## AgBa₂NbO₆ (I4/m)
r2SCAN+rVV10 results
net magnetic moment: 0.00 μB per atom

## BaAgTiRuO6 (Pmm2)
r2SCAN results
net magnetic moment: 0.00 μB per atom

## BaSr2Hf2O7 (I4/mmm)
r2SCANh results
volume: 14.9 Å³ per atom

## MgAlAsSe (P3m1)
HSE06 results
computed band gap: 2.07 eV

## LiMgAlF6 (P312)
r2SCAN results
formation energy: -3.69 eV per atom

## ReCN (P6₃mc)
r2SCAN results
net magnetic moment: 0.00 μB per atom

## CsBaAs2P5 (P21)
PBEsol results
formation energy: -0.46 eV per atom

## Ho2O3 (R-3c)
optB86b-vdW results
volume: 14.3 Å³ per atom
measured: Ho2O3 (Ia-3): volume = 14.80 Å³/atom (diffraction)